| Compound | Space group | Case | measured | Theory | Result |
|---|---|---|---|---|---|
| NaScHfO4 | Pmc21 | - | - | Boltzmann equation in r2SCAN | off-diagonal fraction κ_OD/κ_L at room temperature (BTE, r2SCAN) 9.41 %; κ_L anisotropy (max/min) at room temperature from the r²SCAN phonon BTE 3.46; minimum over directions of the r2SCAN lattice thermal conductivity (LTC) at room temperature 2.86 W/mK; mean fractional phonon linewidth at room temperature from r²SCAN Boltzmann transport calculations 2.23 %; average lattice thermal conductivity at room temperature from the Boltzmann transport equation with r2SCAN 5.27 W/mK |
| Nb3Cu2 | I4/mmm | - | - | r2SCAN+rVV10 | magnetization M 0.00 μB/atom |
| teepleite (Na2[B(OH)4]Cl) | - | - | - | DFT-r2SCAN | E_form -1.71 eV per atom |
| Ca2Al6O11 | Pnnm | - | - | PBE0, of the electrons alone, at long wavelengths | n_max − n_min 0.003; real part of the refractive index 1.675 |
| ZnGeAsP | I212121 | - | - | r2SCANh | E_form -0.27 eV per atom |
| ZnInAsTe | R3m | - | - | DFT-r2SCAN | E_form -0.47 eV per atom |
| YSbTe | P4/nmm | - | - | r2SCAN+rVV10 | bulk elastic modulus 67 GPa |
| CuAu-ordered CuGaS2 | - | - | CuGaS2 (I-42d): volume 18.75 Å³/atom (diffraction) | DFT-HSE06 | volume per atom 18.9 Å^3/atom |
| α-Fe2O3 | R-3c | - | band gap 2.3 eV (hematite, 298 K, n-type) | PBEsol+DMFT at 600 K with no U on the anions | E(α = 5 μm⁻¹) in DMFT (insulator) 3.1 eV; DMFT absorption coefficient at 633 nm 0.0 per μm; DMFT reflectance at 633 nm 11 %; paramagnetic band gap in the DMFT optical calculation 3.0 eV; DMFT-calculated solar absorptivity at a film thickness of 200 nm 5.1 % |
| La3Te2S | P-3m1 | - | - | r2SCAN+rVV10, from the optical spectrum | plasma frequency ω_p of the free electrons 3.75 eV |
| Sb2TeS2 | R3m | - | - | strained cells' stresses (r2SCAN+rVV10) | input longitudinal modulus for the AMSET calculation 64 GPa |
| CoAl6Ge2 | P-62m | - | - | r2SCAN+rVV10 | shear modulus G 59 GPa; Young modulus 148 GPa |
| Ga2SiTe | I-42d | - | - | Boltzmann equation in r2SCAN+rVV10 | off-diagonal fraction κ_OD/κ_L at room temperature (BTE, r2SCAN) 0.82 %; κ_L anisotropy (max/min) at room temperature from the r²SCAN phonon BTE 1.15; smallest eigenvalue of the κ_L tensor at room temperature (r2SCAN-BTE) 11.12 W/mK; mean fractional phonon linewidth at room temperature from r²SCAN Boltzmann transport calculations 0.59 %; r²SCAN+rVV10 κ_l,avg at room temperature 12.2 W/mK |
| Y5AsS4 | Immm | - | - | DFT-r2SCAN | relative width of the superconducting gap distribution on the Fermi surface in r2SCAN, with any spin-orbit coupling correction 68 %; London magnetic penetration depth of the defect-free crystal 43 nm; ξ_clean (r²SCAN, incl. spin-orbit coupling correction, if any) 360 nm; λ × mean-squared phonon energy from r2SCAN (SOC correction included, if any) 196 meV²; logarithmic moment ω_log of the Eliashberg spectral function at the r2SCAN level, after any spin-orbit correction 15.3 meV |
| RhCd2Pb | Fm-3m | - | - | DFT-r2SCAN | density 10.81 g/cm³; decomposition energy ΔE_d (compound minus competing phases) 336 meV per atom; crystal binding energy relative to isolated atoms 2.42 eV per atom; density of states at the Fermi energy 0.35 per eV per atom |
| Ag2HgSnTe2S2 | C2 | - | - | r2SCAN+rVV10 | volume per atom 28.4 Å^3/atom |
| Nb5Si3 | P63/mcm | (0001) surface | - | DFT-r2SCAN | surface energy γ 2.03 J m⁻² |
| TbCrO4 | I41/amd | - | - | r2SCAN+U | E_form -2.81 eV per atom |
| InAlO3 | P63/mmc | (10-12) surface | - | DFT-r2SCAN | surface energy γ 1.46 J m⁻² |
| zinc blende BePo | F-43m | - | - | PBEsol, with the gap widened to HSE06's | electronic dielectric constant with a scissor shift to the HSE06 band gap 8.3; static dielectric constant with the band gap corrected to the HSE06 value 9.5 |
| TaNbSe3 | P21/m | - | - | r2SCAN+rVV10 | ħω_p,a 1.67 eV; ω_p,b 2.51 eV; ω_p,c 1.48 eV; maximum plasma frequency over all directions 2.51 eV |
| Ca2Si3 | Cmcm | - | - | DFT-r2SCAN | E_form -0.46 eV per atom |
| Pd3Ge4 | R-3m | - | - | r2SCAN+rVV10 | volume per atom 17.2 Å^3/atom |
| ScMoO4 | Pbcn | - | - | r2SCAN+U with independent particles and r2SCAN+U's gap, at long wavelengths | IPA birefringence Δn(0) in the static limit 0.160; n(0) (IPA) 2.60 |
| Na2Cu5Ge4O14 | P-1 | - | - | r2SCAN+U | density 4.54 g/cm³; decomposition energy ΔE_d (compound minus competing phases) 27 meV per atom |
| Ca3Al2Si3O12 | Ia-3d | - | static permittivity 7.6 (grossularite garnet) | r2SCAN0 | static k value 8.2 |
| BiIn4Se3 | I4/mmm | - | - | the Boltzmann equation for a metal (r2SCAN, scaled by Ziman's formula, with PBEsol's spin-orbit correction) | phonon-limited resistivity at 77 K from the Ziman formula (r2SCAN, including any spin-orbit correction) 10.82 uOhm cm |
| SrPd6P2 | Pa-3 | - | - | DFT-r2SCAN | E_form -0.74 eV per atom |
| Ca3Mn2WO9 | P21/c | - | - | r2SCAN+U | largest local moment 3.48 μB; magnitude of the spin polarization at the Fermi level 100 %; lowest energy among non-FM spin configurations, referenced to FM 7 meV per magnetic atom |
| Sm6Ge3Se14 | P3 | - | - | r2SCAN+rVV10 | BTE-calculated LTC along the a axis at room temperature using r2SCAN 1.14 W/mK; κ_lat,b (300 K, BTE, r2SCAN) 1.14 W/mK; c-axis lattice thermal conductivity at room temperature from the Boltzmann transport equation with r2SCAN 1.27 W/mK; phonon mean free path at which the normalized cumulative κ_L reaches 0.5 (BTE with r2SCAN, T = 300 K) 36.2 nm; directionally averaged lattice thermal conductivity κ_l at room temperature for a monoisotopic composition (Peierls–Boltzmann equation, r2SCAN) 1.20 W/mK; four-phonon scattering rate of heat-carrying phonons normalized to their total rate at room temperature (Boltzmann equation, r2SCAN functional) 6.5 % |
| CdAs2 | I4122 | - | size of the birefringence 0.36 (at 1300 nm, optically positive, infrared dispersion of the refractive indices) | an independent-particle absorption spectrum (r2SCAN+D4, shifted to HSE06's gap) | calculated blueshift of the optical absorption onset from the electronic band gap 0.78 eV; birefringence (λ = 589 nm) 0.148; RI at 589 nm 4.37 |
| ZrVO4 | P2/c | - | - | DFT-r2SCAN | largest local moment 0.75 μB; saturation magnetization 0.00 T; lowest energy among non-FM spin configurations, referenced to FM -1 meV per magnetic atom |